Calculated properties

Task: estimate the SevenNet-l3i5 (machine-learned potential) result for the (010) surface plane of NiCuAl in Cmcm, orthorhombic (11.7 Å film).
Answer: surface energy per unit area 1.79 J/m2

Task: estimate the r²SCAN+rVV10 result for an In atom occupying a Mn lattice site in Y2MnSe4 in I41/amd, tetragonal (1 in 4).
Answer: substitution energy 1.01 eV

Task: estimate the GAM result for LaYPt2 in Amm2, orthorhombic.
Answer: N(E) within ~0.4 eV of EF 0.731 states/eV per atom

Task: estimate the PET-OMat-S (machine-learned potential) result for Mn substituting for Ru in RuFeRhGa in F-43m (1 in 8).
Answer: substitution energy 0.48 eV

Q: What does HSEsol give for CuGaOS in P21/c?
A: The calculated lowest direct band-gap energy E_dir is 1.101 eV.

Q: What does r²SCAN give for Cu substituting for Ge (next to 4 Ge, 1 Nb, 5 Si and 4 Ti) in Ti3NbGe5Si3 in P2 (1 in 15)?
A: The N(E) within ~0.4 eV of EF is 0.362 states/eV per atom.

Task: estimate the GGA-PBEsol result for Cu2ZnGeS2Te2 in Fmm2, orthorhombic.
Answer: volume 22.2 Å3/atom

Task: estimate the r²SCAN+rVV10 result for a Cu atom occupying a Ru lattice site (site 3 of 3) in Ca2Ru3CoB4 in P-4m2, tetragonal (1 in 12).
Answer: substitution energy 0.25 eV

Task: estimate the HSE result for W substituting for Sb in Li3SbS4 in I-42m (1 in 8).
Answer: calculated largest gap near EF 2.097 eV, calculated electronic gap between occupied and empty levels 1.202 eV, total magnetization of the cell 1 Bohr magnetons and largest local magnetic moment (spin contribution) 0.569 Bohr magnetons

Task: estimate the r²SCAN+D3(BJ) result for HfBiTe in R-3m, rhombohedral.
Answer: N(E) within ~0.2 eV of EF 0.414 states/eV per atom

Task: estimate the SevenNet-l3i5 (machine-learned potential) result for La3Pd3Ge in Imm2, orthorhombic (remark: without LO-TO splitting).
Answer: top zone-centre optical mode 212 cm-1

When WTe2 (6-layer polytype, Pmn21) is measured, the band gap is 0.03 eV (film, doped, 2 layers, 10 K, ARPES).
Task: estimate the HSE06+D3(BJ) result for 1T'-tungsten telluride in P21/m, monoclinic.
Answer: calculated bandgap 0.00 eV

Q: What does WC give for the (010) surface of LuHOSe in P21/m (7.8 Å film)?
A: The electron affinity (EA) is 2.37 eV.

Task: estimate the MEAM (force field) result for MnFe3Co in Cm, monoclinic (remark: without LO-TO splitting).
Answer: top zone-centre optical mode 279 cm-1

Task: estimate the HSE result for the (11-20) surface plane of LaAuAs in P3m1, trigonal (8.8 Å film).
Answer: calculated bandgap 0.00 eV

Task: estimate the r²SCAN result for RhPt4Al5 in P4/m.
Answer: a-axis lattice constant 6.763 angstrom, lattice parameter c 3.108 angstrom, mass per unit volume 11.89 g/cm3, average nearest-neighbor distance ⟨dNN⟩ 2.599 angstrom and shortest interatomic distance d_min 2.590 angstrom